Simulation summary

- ZrTaCoSi2 (space group I-4m2), (100) surface, 5.7 Å film: HSE12s (remark: doubtful: it includes the strain energy of another functional's geometry) surface energy σ 2.2 J m-2
- AlGa₃La (100) surface (space group I4mm), 4.5 Å thick layer: r2SCAN meta-GGA surface energy σ 0.8 J m-2
- AuIr₂Si₂ (101) surface (space group I4/mmm), 6.9 Å thick layer: BEEF-vdW D(E) averaged from about 0.2 eV below to about 0.2 eV above E_F 0.422 states/eV per atom
- Bi₃KZn₄ (space group R3̄m): HSE06 hybrid DFT D(E) averaged from about 0.4 eV below to about 0.4 eV above E_F 0.120 states/eV per atom
- omega-Ta (space group P6/mmm): GGA-PBEsol cell volume per atom 18 Å³ per atom; vs experiment: Ta (P-421m): volume 18.44 Å³/atom (295 K, diffraction)
- CoMn (space group Pmma): vdW-DF3-opt2 D(E) averaged from about 0.4 eV below to about 0.4 eV above E_F 1.133 states/eV per atom
- BrCl₃Cs₂Sn (space group I4mm), indium substituting for tin, on 1 of 5 sublattice sites: GGA-PBEsol (remark: doubtful) total spin magnetic moment of the cell 0.101 μB, largest single-site spin moment (m_max) 0.030 μB
- Ge₄Ta₃Zr₂ (010) surface (space group P2₁/c), 13.9 Å thick layer: optB86b-vdW calculated bandgap 0.0 eV
- ordered Cd₀.₄Hg₀.₆S₀.₆Se₀.₄ (space group Imm2): HISS+SOC calculated largest eigenvalue gap in the neighborhood of the Fermi level 1.033 eV, calculated energy gap between occupied and unoccupied states 1.033 eV
- PbYb (101) surface (space group P4/mmm), 5.5 Å thick layer: MS-PBEl (remark: doubtful: it includes the strain energy of another functional's geometry) surface energy σ 0.6 J m-2
- Zr3Ir2NiZnAl2 (space group Amm2): HSE06 hybrid DFT (remark: doubtful: it includes the strain energy of another functional's geometry) E_f -0.9 eV per atom
- Ba2MgGa7 (space group P-4m2), Sn substituting for Mg, 1 in 4: HISS D(E) averaged from about 0.4 eV below to about 0.4 eV above E_F 0.212 states/eV per atom
- RbK2NbO4 (space group I-42m), (100) surface, 11.8 Å film: HISS (remark: doubtful: it includes the strain energy of another functional's geometry) surface energy σ 0.4 J m-2
- LaYAgZn (space group P4mm), (110) surface, 7.7 Å film: HSE06 hybrid DFT (remark: doubtful: it includes the strain energy of another functional's geometry) surface energy σ 1.0 J m-2
- CuS₃ScSn (space group Cmc2₁), chlorine substituting for sulfur (next to 1 Cu, 2 Sc and 1 Sn), x_Cl = 16.7%: TASK calculated energy gap between occupied and unoccupied states 0.000 eV
- FeLa₂LiO₆ (space group R3̄), ruthenium substituting for iron, on 1 of 4 sublattice sites: vdW-DF-cx (remark: not the ground state) total spin magnetic moment of the cell 11.96 μB, largest single-site spin moment (m_max) 2.269 μB
- ordered Mg₀.₂₅Zn₀.₇₅Se₀.₇₅Te₀.₂₅ (112̄0) surface (space group R3m), 10.3 Å thick layer: HSE06 hybrid DFT surface energy σ 0.3 J m-2
- HfZrV4 (space group F-43m), neutral Zr vacancy, 24-atom cell: r2SCAN meta-GGA D(E) averaged from about 0.4 eV below to about 0.4 eV above E_F 1.413 states/eV per atom
- CdGe₂Na₆ (space group C2/m): GGA-PBEsol D(E) averaged from about 0.4 eV below to about 0.4 eV above E_F 0.195 states/eV per atom
- ordered GaTe₀.₂₅Se₀.₇₅ (space group P2₁/m), neutral selenium on the gallium site (site 1 of 4), 32-atom cell, μ_i = μ_i(pure element): r2SCAN+D3(BJ) defect formation energy 2.4 eV
- La₆RhTe₂ (space group P6̄2m), bromine substituting for tellurium, x_Br = 16.7%: GGA-PBEsol D(E) averaged from about 0.4 eV below to about 0.4 eV above E_F 0.968 states/eV per atom
- Li2OsCl6 (space group R-3), sheet, 2 layers: r2SCAN meta-GGA magnetization M 0.2 μ_B/atom
- AlGaInSb₃ (space group Pm), lead substituting for aluminum (site 2 of 2), on 1 of 4 sublattice sites: HSE06 hybrid DFT calculated energy gap between occupied and unoccupied states 0.000 eV
- YNiP (space group P63/mmc), neutral P vacancy, 36-atom cell, from the pure elements: N12 (remark: doubtful: it includes the strain energy of another functional's geometry) defect formation energy 4.4 eV